Simulation summary

Pd (Fm-3m), -0.75% biaxial strain in the (111) plane / PET-MAD-S 1.6 (machine-learned potential) / volume 14.8 Å³/atom; vs observed: unstrained Pd (Fm-3m): volume 14.71 Å³/atom (diffraction)
Cu5Ir (R32, rhombohedral) / DFT-HSE06 / volume 12.4 Å³/atom
ZnIn2GeAs4 (I-42m) / DFT-PBEsol / volume 25.3 Å³/atom
massicot (OPb), +1% strain applied along the [010] axis / r2SCAN+rVV10 / volume 19.3 Å³/atom; vs observed: unstrained OPb (Pbcm): volume 19.22 Å³/atom (diffraction)
Au6NiPd (I4/mmm, tetragonal), (001) in-plane biaxial strain of +1% / DFT-r2SCAN / volume 16.4 Å³/atom
monoclinic benzene (C6H6) (P21/c, monoclinic) / rVV10 (remark: doubtful: two programs disagree under rVV10) / volume 9.2 Å³/atom; vs observed: volume 9.30 Å³/atom (298 K, diffraction)
Al2MoTi3 (Cmmm, orthorhombic), (100) in-plane biaxial strain of +1.5% / EAM (force field) / volume 17.8 Å³/atom
AgAu6Pt (I4/mmm, tetragonal), (110) in-plane biaxial strain of +0.75% / DFT-PBEsol / volume 16.9 Å³/atom